Li2BiSbSe4 in P2/m; r2SCAN; calculated energy band gap: 1.08 eV
Ti3Se2S4 in C2/m, at 2 GPa; r2SCAN+D3(BJ) (remark: without LO-TO splitting); highest-frequency Γ mode without LO–TO splitting: 378 cm^-1
SrCaCd2 in Amm2; BEEF-vdW; calculated energy band gap: 0.00 eV
tetragonal Y2NiZn in #123; PBEsol; incompressibility: 79 GPa
orthorhombic Ba3MgO4 in #65; PBEsol (remark: without LO-TO splitting); highest-frequency Γ mode without LO–TO splitting: 453 cm^-1
Ga2O3 in R3m; DD-r2SCANH; calculated direct gap E_g,dir: 4.935 eV; vs experiment: Ga2O3 (β, C2/m): smallest direct gap = 4.9 eV (ARPES)
rhombohedral Ge2Sn7C in #160; HSE06; mean atomic volume: 28.6 Å³ per atom
TiIn3 in I4/mmm; PBEsol; lowest optical phonon frequency at Γ (imaginary shown as negative): 82.85 cm^-1
Hg2Ge2Sb3As in C2; PBEsol (remark: without LO-TO splitting); highest-frequency Γ mode without LO–TO splitting: 233 cm^-1
SrLa2SnO6 in R-3, -4.5% uniaxial strain along [11-20], other dimensions held; PBEsol; energy difference ΔE with respect to the unstrained lattice: 20.82 meV per atom; uniaxial stress (tension positive): -9.770 GPa
HgP2 in P63/mmc; HSE06 (remark: doubtful: it relaxed to a cell whose proportions differ from the given one's by over 8%); calculated energy band gap: 0.48 eV
cubic Ir7Ga in #225; OFR2; electronic density of states near the Fermi level (within about 0.2 eV): 0.807 states/eV per atom
ScSbFe2O6 in R3, on the lattice of ScSbNi2O6; optB86b-vdW; electronic density of states near the Fermi level (within about 0.2 eV): 0.632 states/eV per atom; spin polarisation near the Fermi level: -100 %; largest atomic spin magnetic moment: 3.581 Bohr magnetons
tetragonal Ag2CaSnS4 in #121; PBEsol; elastic constant C33: 48.90 GPa; elastic constant C44: 13.69 GPa; VRH Poisson's ratio: 0.426
orthorhombic sulfur(IV) oxide in #41; SCAN+rVV10; mean atomic volume: 16.3 Å³ per atom; vs experiment: volume = 18.45 Å³/atom (143 K, diffraction)
tetragonal Pb3Sn2SeTe4 in #107; MS-B86bl; electron effective mass m*: 0.71 mₑ